{"compound": "TiNbCAs", "space_group": "R3m", "method": "PBE", "density of states within about 0.2 eV of the Fermi level [states/eV per atom]": 0.369, "mean Fermi velocity [10⁵ m/s]": 2.986}
{"compound": "W₃Ge₂Si₄", "space_group": "I4/mmm", "system": "biaxial ε∥ = +2.25%, (001) plane", "method": "r2SCAN", "density of states within about 0.2 eV of the Fermi level [states/eV per atom]": 0.096}
{"compound": "Ti₂CSi", "space_group": "R-3m", "method": "PBE", "density of states within about 0.2 eV of the Fermi level [states/eV per atom]": 0.489, "mean Fermi velocity [10⁵ m/s]": 3.963}
{"compound": "AlB2-type CrB₂", "space_group": "P6/mmm", "method": "PBE", "remark": "not the ground state", "density of states within about 0.2 eV of the Fermi level [states/eV per atom]": 0.855, "mean Fermi velocity [10⁵ m/s]": 2.714, "spin polarisation near the Fermi level [%]": 57.52, "largest spin moment on one atom [μB]": 0.547, "measured": "ordered moment 0.5 μB (hexagonal C32 (AlB2-type), single crystal, for Cr, neutron scattering)"}
{"compound": "Fe₃Co₂Mn", "space_group": "P4/mmm", "system": "biaxial ε∥ = -2%, (001) plane", "method": "PBE", "density of states within about 0.2 eV of the Fermi level [states/eV per atom]": 0.933, "spin polarisation near the Fermi level [%]": 2.24, "largest spin moment on one atom [μB]": 2.728, "energy relative to the unstrained cell [meV/atom]": 6.655, "mean in-plane stress, positive in tension [GPa]": -4.250}
{"compound": "Pt₃CoSi₄", "space_group": "Pm", "method": "LDA", "density of states within about 0.2 eV of the Fermi level [states/eV per atom]": 0.264}
{"compound": "SrAl₄", "space_group": "I4/mmm", "method": "PBE+D3(BJ)", "remark": "doubtful", "density of states within about 0.2 eV of the Fermi level [states/eV per atom]": 0.235}
{"compound": "AgCu₂Sb", "space_group": "R-3m", "system": "at a pressure of 4.5 GPa", "method": "LDA", "density of states within about 0.2 eV of the Fermi level [states/eV per atom]": 0.337}
{"compound": "TaW2Mo2C5", "space_group": "P3m1", "system": "at 4.5 GPa", "method": "PBEsol", "density of states within about 0.2 eV of the Fermi level [states/eV per atom]": 0.286}
{"compound": "TaTiC₂", "space_group": "P4/mmm", "method": "r2SCAN", "density of states within about 0.2 eV of the Fermi level [states/eV per atom]": 0.276, "mean Fermi velocity [10⁵ m/s]": 7.499}
{"compound": "Se", "space_group": "Pm-3m", "method": "r2SCAN+rVV10", "density of states within about 0.2 eV of the Fermi level [states/eV per atom]": 0.468, "mean Fermi velocity [10⁵ m/s]": 16.52, "energy relative to the P3221 structure [meV/atom]": 206.8}
{"compound": "ZnGeN₂", "space_group": "P-6m2", "method": "LDA", "remark": "doubtful", "density of states within about 0.2 eV of the Fermi level [states/eV per atom]": 0.339}
{"compound": "Li3Ge", "space_group": "Fm-3m", "method": "PBEsol", "density of states within about 0.2 eV of the Fermi level [states/eV per atom]": 0.323, "mean Fermi velocity [10⁵ m/s]": 7.669}
{"compound": "In₃Sn", "space_group": "Cmmm", "system": "+1.5% biaxial strain parallel to (010), zero out-of-plane strain", "method": "r2SCAN", "density of states within about 0.2 eV of the Fermi level [states/eV per atom]": 0.442, "mean Fermi velocity [10⁵ m/s]": 10.38, "energy relative to the unstrained cell [meV/atom]": 3.781, "mean in-plane stress, positive in tension [GPa]": 1.492}
{"compound": "ordered ZnSe₀.₅Te₀.₅", "space_group": "P-6m2", "system": "using the Mn₂SeTe cell parameters", "method": "rSCAN", "density of states within about 0.2 eV of the Fermi level [states/eV per atom]": 0.176, "mean Fermi velocity [10⁵ m/s]": 4.504}
{"compound": "Li₃Ag", "space_group": "Fm-3m", "method": "PBE+D3(BJ)", "density of states within about 0.2 eV of the Fermi level [states/eV per atom]": 0.356, "mean Fermi velocity [10⁵ m/s]": 7.764, "shear modulus (Hill average) [GPa]": 9.59, "Young's modulus (Hill average) [GPa]": 26.13, "energy relative to the P63/mmc structure [meV/atom]": -8.07, "Poisson's ratio (Hill average)": 0.362}
{"compound": "MgPbF6", "space_group": "P4/mmm", "system": "at 6 GPa", "method": "PW91", "density of states within about 0.2 eV of the Fermi level [states/eV per atom]": 0.291}
{"compound": "In", "space_group": "Fm-3m", "method": "r2SCAN+D3(BJ)", "remark": "doubtful: the k-mesh, or the interpolation on it, may be too coarse", "density of states within about 0.2 eV of the Fermi level [states/eV per atom]": 0.404, "mean Fermi velocity [10⁵ m/s]": 15.94}
{"compound": "RuNi₃Ge₄", "space_group": "Pm", "system": "uniaxial strain ε = +2.4% along [001]", "method": "r2SCAN", "density of states within about 0.2 eV of the Fermi level [states/eV per atom]": 0.252}
{"compound": "MoSiC₂", "space_group": "P3m1", "system": "biaxial ε∥ = +1.5%, (0001) plane", "method": "PBEsol", "density of states within about 0.2 eV of the Fermi level [states/eV per atom]": 0.438}
{"compound": "TiHfCN", "space_group": "P4/mmm", "system": "+0.75% biaxial strain in the (001) plane", "method": "PBEsol", "density of states within about 0.2 eV of the Fermi level [states/eV per atom]": 0.296, "mean Fermi velocity [10⁵ m/s]": 6.655}
{"compound": "Nb₂CoAlS₂", "space_group": "Pm", "method": "LDA", "density of states within about 0.2 eV of the Fermi level [states/eV per atom]": 0.390}
{"compound": "LaTaP2I2", "space_group": "R-3m", "method": "RPBE", "remark": "doubtful", "density of states within about 0.2 eV of the Fermi level [states/eV per atom]": 0.181}
{"compound": "LaVO₂S", "space_group": "P4/mmm", "method": "WC", "remark": "not the ground state", "density of states within about 0.2 eV of the Fermi level [states/eV per atom]": 0.538, "spin polarisation near the Fermi level [%]": 49.61, "largest spin moment on one atom [μB]": 1.320}